Simulation summary

## GaAl₂PSb₂ (No. 156), biaxially strained by +2.4% in the (0001) plane
B3LYP results
calculated band gap: 0.00 eV

## MgHgZn₃Se₅ (No. 160), at the lattice parameters of MgHgZn₃S₅
HSE06 hybrid DFT results
calculated band gap: 1.71 eV

## ordered In₀.₄Al₀.₆P (No. 160)
HSE06 hybrid DFT results
calculated band gap: 1.99 eV

## InGa₄P₂As₃ (No. 160)
HSE06 hybrid DFT results
calculated band gap: 1.41 eV

## ScInSb₂S₆ (No. 160), biaxially strained by +3% in the (0001) plane
PBE0 results
calculated band gap: 1.63 eV

## Pb₃MgSnTe₅ (No. 160)
rev-vdW-DF2 results
calculated band gap: 0.54 eV

## LaCu3 (R-3m), on the lattice of SrCu3
HSE06 hybrid DFT results
calculated band gap: 0.00 eV

## BaPt₂Ni (No. 166), at the lattice parameters of BaIr₂Ni
HSE12s+SOC results
calculated band gap: 0.00 eV

## CsKCd₂P₂ (No. 164)
TM results
calculated band gap: 0.51 eV

## Hf2InGa (P4/mmm)
HISS results
calculated band gap: 0.00 eV

## NbPtSi₂ (No. 129)
DFT (PBEsol) results
calculated band gap: 0.00 eV

## indium nitride
HSE06 hybrid DFT results
calculated band gap: 0.70 eV
experiment: band gap 0.7 eV (approximate)

## ZnHfO₃ (No. 161)
GW (G0W0 from r2SCAN) results
calculated band gap: 5.52 eV

## HfNbCAl (No. 186)
OFR2 results
calculated band gap: 0.00 eV

## Cu2HgSnS4 (I-42m)
HSE06 hybrid DFT results
calculated band gap: 0.74 eV
experiment: band gap 0.83 eV (powder, UV/Vis/NIR diffuse reflectance)

## Cs₂HgI (No. 63)
HSE06 hybrid DFT results
calculated band gap: 0.00 eV

## ordered Sc₀.₅Al₀.₅N (No. 166), uniaxial ε_[112̄0] = -2.4%, ε⊥ = 0
WC results
calculated band gap: 0.65 eV

## InFeF₆ (No. 2), uniaxial [112̄0] strain of -1.5%
PBEsol0 results
calculated band gap: 5.84 eV

## Mg3Cd3Se2Te4 (P3m1), +1% biaxial strain in the (0001) plane
r2SCAN meta-GGA results
calculated band gap: 1.51 eV

## MgCdZn₂S₄ (No. 121), uniaxial [110] strain of +1.5%
rMS-RPBEl results
calculated band gap: 2.40 eV

## MnZn₃Te₄ (No. 111), biaxially strained by -0.8% in the (110) plane
vdW-DF2 results
calculated band gap: 0.86 eV

## Fe6AlGaSi4 (I4/mmm), -1.5% uniaxial strain along [001]
HSEsol results
calculated band gap: 0.00 eV

## LaCN2Br (P21/m), on the lattice of LaCN2Cl
HSE06 hybrid DFT results
calculated band gap: 4.62 eV

## ScTiSnN (No. 164)
PBEsol+DMFT results
calculated band gap: 0.00 eV